Simulation summary

## AsCoS (space group Pca2₁)
PBEsol+U results
cell volume per atom: 14.0 Å³ per atom
experiment: volume = 14.51 Å³/atom (diffraction)

## CsY2TlSe4 (space group P-6m2)
SevenNet-l3i5 (machine-learned potential) results
cell volume per atom: 31.4 Å³ per atom

## BrC₂CsN₂Pd (space group I4/mmm)
SevenNet-0 (machine-learned potential) results
cell volume per atom: 26.0 Å³ per atom

## MnTe₄Ti₄ (space group I4/m)
MACE-MPA-0 (machine-learned potential) results
cell volume per atom: 21.5 Å³ per atom

## Ca4Ag2CN (space group Amm2)
DFT-PBEsol results
cell volume per atom: 20.4 Å³ per atom

## ordered CdSnAs₁.₅Sb₀.₅ (space group P1)
SOGGA11 results
cell volume per atom: 29.0 Å³ per atom

## NaRaIrH6 (space group F-43m)
DFT-HSE06 results
cell volume per atom: 14.0 Å³ per atom

## ordered Sr₀.₇₅Ca₀.₂₅O (space group Pm3̄m)
SevenNet-0 (machine-learned potential) results
cell volume per atom: 16.8 Å³ per atom

## Pd2AgAuZn (space group Cmcm)
HSEsol results
cell volume per atom: 15.1 Å³ per atom

## Co₈NbW₃ (space group P4̄m2)
DFT-PBEsol results
cell volume per atom: 11.8 Å³ per atom

## ordered SbTeSe₀.₂₅S₀.₇₅ (space group P1)
PET-OMAD-S+D3(BJ) (machine-learned potential) results
cell volume per atom: 25.6 Å³ per atom

## Al₃AuCu₂ (space group P4/mmm)
DFT-PBEsol results
cell volume per atom: 14.2 Å³ per atom

## CoPdY₄ (space group C2/c)
DFT-r2SCAN results
cell volume per atom: 25.1 Å³ per atom

## AlBaIrSr (space group Cm)
PET-OMat-S (machine-learned potential) results
cell volume per atom: 34.7 Å³ per atom

## B₃CCo₄Er₄ (space group Fmmm)
MACE-MPA-0 (machine-learned potential) results
cell volume per atom: 15.7 Å³ per atom

## Ge₂Ni₆Si₂Ti (space group Amm2)
DFT-r2SCAN results
cell volume per atom: 12.2 Å³ per atom

## CuNi₂PtTi₈ (space group I4/mmm)
DFT-r2SCAN results
cell volume per atom: 15.0 Å³ per atom

## Co4PtAl5 (space group P4/mmm)
DFT-r2SCAN results
cell volume per atom: 11.9 Å³ per atom

## PtSe₂ (space group R3̄m)
rev-vdW-DF2 results
cell volume per atom: 22.8 Å³ per atom
experiment: PtSe2 (P-3m1): volume = 20.18 Å³/atom (diffraction)

## AlGaIn₂NP₃ (space group Cm)
DFT-r2SCAN results
cell volume per atom: 20.4 Å³ per atom

## Ag₂Pd₂Zn (space group I4/mmm)
DFT-PBEsol results
cell volume per atom: 15.0 Å³ per atom

## AlGeSc (space group C2/m)
PET-OMAD-S (machine-learned potential) results
cell volume per atom: 17.7 Å³ per atom

## Rb2Li2ZnCdSe4 (space group C222)
SCAN+rVV10 results
cell volume per atom: 25.0 Å³ per atom

## AgAu₅Hf₄Pd₂ (space group I4mm)
optPBE-vdW results
cell volume per atom: 18.4 Å³ per atom